{"formula": "ZnSb2", "sg": "P21/c", "xc": "r²SCAN and r²SCAN+rVV10", "electronic permittivity": 13.9, "ionic permittivity": 0.98, "refractive index": 3.73, "birefringence": 0.358, "reflectance below the gap": 0.333, "electronic polarisability [Å³ per formula unit]": 17.7}
{"formula": "Al₂GeO₄F₂", "sg": "Pnma, orthorhombic", "xc": "r2SCAN meta-GGA", "electronic permittivity": 2.75, "ionic permittivity": 4.10, "refractive index": 1.66, "birefringence": 0.003, "reflectance below the gap": 0.061, "electronic polarisability [Å³ per formula unit]": 8.02}
{"formula": "Y₄C₇", "sg": "P2₁/c, monoclinic", "case": "holes", "xc": "r²SCAN+SOC", "remark": "The undoped crystal's own electrons and holes change the coefficient by 10 μV/K or more up to 10¹⁹ per cm³ at 300 K, up to 10²⁰ at 600 K and up to 10²⁰ at 900 K, and the second set's often at heavier doping and lower temperature too. Those values, of which some even have their sign reversed, hang on the gap, and on giving electrons and holes the same relaxation time. r2SCAN usually makes a gap too narrow. HSE06 gives these bands a gap of 0.33 eV", "Seebeck coefficient at 900 K (doping 1e+18 per cm³) [μV/K]": -43, "Seebeck coefficient at 900 K (doping 1e+19 per cm³) [μV/K]": -24, "Seebeck coefficient at 900 K (doping 1e+20 per cm³) [μV/K]": 118, "Seebeck coefficient at 900 K (doping 1e+21 per cm³) [μV/K]": 102}
{"formula": "Be2Si2AsP3", "sg": "C2", "case": "holes", "xc": "r²SCAN+SOC", "Seebeck coefficient at 900 K (doping 1e+18 per cm³) [μV/K]": 684, "Seebeck coefficient at 900 K (doping 1e+19 per cm³) [μV/K]": 488, "Seebeck coefficient at 900 K (doping 1e+20 per cm³) [μV/K]": 294, "Seebeck coefficient at 900 K (doping 1e+21 per cm³) [μV/K]": 123}
{"formula": "Cu₂MgGeSe₄", "sg": "I4̄2m, tetragonal", "case": "holes", "xc": "r²SCAN+SOC", "remark": "The undoped crystal's own electrons and holes change the coefficient by 10 μV/K or more up to 10¹⁸ per cm³ at 600 K and up to 10¹⁹ at 900 K, and the second set's often at heavier doping and lower temperature too. Those values, of which some even have their sign reversed, hang on the gap, and on giving electrons and holes the same relaxation time. r2SCAN usually makes a gap too narrow. HSE06 gives these bands a gap of 1.15 eV", "highest power factor over relaxation time (300 K) [×10¹⁰ W/(m K² s)]": 14, "highest power factor over relaxation time (600 K) [×10¹⁰ W/(m K² s)]": 45, "highest power factor over relaxation time (900 K) [×10¹⁰ W/(m K² s)]": 73}
{"formula": "ordered W₀.₅Mo₀.₅Se₂", "sg": "Cmm2, orthorhombic", "xc": "r²SCAN+SOC", "remark": "The undoped crystal's own electrons and holes change the coefficient by 10 μV/K or more up to 10¹⁸ per cm³ at 900 K, and the second set's often at heavier doping and lower temperature too. Those values hang on the gap, and on giving electrons and holes the same relaxation time. r2SCAN usually makes a gap too narrow. HSE06 gives these bands a gap of 1.43 eV", "undoped carriers of each sign (600 K) [per cm³]": 3.5e+15, "undoped carriers of each sign (900 K) [per cm³]": 2.4e+17}
{"formula": "half-Heusler yttrium platinum antimonide", "xc": "r²SCAN+SOC", "remark": "The undoped crystal's own electrons and holes change the coefficient by 10 μV/K or more up to 10¹⁸ per cm³ at 600 K and up to 10¹⁹ at 900 K, and the second set's often at heavier doping and lower temperature too. Those values hang on the gap, and on giving electrons and holes the same relaxation time. HSE06 gives these bands a gap of 0.58 eV", "undoped Seebeck coefficient with scattering by density of states (300 K) [μV/K]": -410, "undoped Seebeck coefficient with scattering by density of states (600 K) [μV/K]": -210, "undoped Seebeck coefficient with scattering by density of states (900 K) [μV/K]": -88}
{"formula": "bismuth triiodide (BiI₃)", "sg": "P3̄1m, trigonal", "xc": "r²SCAN and r²SCAN+rVV10", "static dielectric constant": 13, "lab value": "BiI3 (R-3): static permittivity 8.6 (along c)"}
{"formula": "Li₂PdP₂O₇", "sg": "Imma, orthorhombic", "xc": "r2SCAN meta-GGA", "rms displacement at 298 K (Li, a) [Å]": 0.136, "rms displacement at 298 K (Li, b) [Å]": 0.113, "rms displacement at 298 K (Li, c) [Å]": 0.160, "rms displacement at 298 K (Pd, a) [Å]": 0.106, "rms displacement at 298 K (Pd, b) [Å]": 0.080, "rms displacement at 298 K (Pd, c) [Å]": 0.113}
{"formula": "magnesium indium oxide (MgIn₂O₄)", "sg": "Imma, orthorhombic", "xc": "r2SCAN meta-GGA", "mean phonon frequency (Mg) [cm-1]": 316, "mean phonon frequency (In) [cm-1]": 175, "mean phonon frequency (O) [cm-1]": 435}
{"formula": "CuScSb₂S₅", "sg": "Cmc2₁, orthorhombic", "case": "CB electrons", "xc": "r²SCAN+SOC", "remark": "The undoped crystal's own electrons and holes change the coefficient by 10 μV/K or more up to 10¹⁸ per cm³ at 900 K, and the second set's often at heavier doping and lower temperature too. Those values hang on the gap, and on giving electrons and holes the same relaxation time. r2SCAN usually makes a gap too narrow. HSE06 gives these bands a gap of 1.53 eV", "Seebeck coefficient at 900 K (doping 1e+18 per cm³) [μV/K]": -541, "Seebeck coefficient at 900 K (doping 1e+19 per cm³) [μV/K]": -386, "Seebeck coefficient at 900 K (doping 1e+20 per cm³) [μV/K]": -211, "Seebeck coefficient at 900 K (doping 1e+21 per cm³) [μV/K]": -95}
{"formula": "Ag₂In₂Te₃Se", "sg": "C2, monoclinic", "case": "CB electrons", "xc": "r²SCAN+SOC", "remark": "The undoped crystal's own electrons and holes change the coefficient by 10 μV/K or more up to 10¹⁸ per cm³ at 900 K, and the second set's often at heavier doping and lower temperature too. Those values hang on the gap, and on giving electrons and holes the same relaxation time. r2SCAN usually makes a gap too narrow. HSE06 gives these bands a gap of 0.79 eV", "highest power factor over relaxation time (with a coefficient of at least 100 microvolt per K, 900 K) [×10¹⁰ W/(m K² s)]": 4.8}